Simulation summary

DFT (r2SCAN) predicts that Cr4Si3 in P2/m has a formation energy per atom of -0.2 eV per atom.

r2SCAN+rVV10 predicts that BeGeW2Te6 in Cm has a formation energy per atom of 0.1 eV per atom.

r2SCAN+rVV10 predicts that Rh2RuTe6 in Pbca has a formation energy per atom of -0.4 eV per atom.

DFT-PBEsol gives SrSn2Sb2As4 in P-3m1 a formation energy per atom of -0.3 eV per atom.

DFT (r2SCAN) gives SrZnAl2S5 in Pna21 a formation energy per atom of -1.4 eV per atom.

DFT (r2SCAN) predicts that Pt2Au2ZrO5 in P21/m has a formation energy per atom of -1.3 eV per atom.

r2SCAN+rVV10 gives BiPd2ZrS6 in P-1 a formation energy per atom of -0.7 eV per atom.

r2SCAN+U predicts that MoBO3 in R-3c has a formation energy per atom of -2.4 eV per atom.

DFT (r2SCAN) gives PdTaBO6 in P21/c a formation energy per atom of -2.0 eV per atom.

r2SCAN+rVV10 predicts that MgAl2SbAsSe4 in P3m1 has a formation energy per atom of -0.9 eV per atom.

rev-vdW-DF2 predicts that kawazulite (Bi2Te2Se) has a formation energy per atom of -0.3 eV per atom. Experimentally, Bi2Te2Se (R-3m) has a formation enthalpy of -102 kJ/mol (at 298 K, by electromotive force measurements).

DFT (r2SCAN) predicts that CeAlBO5 in P21/c has a formation energy per atom of -3.2 eV per atom.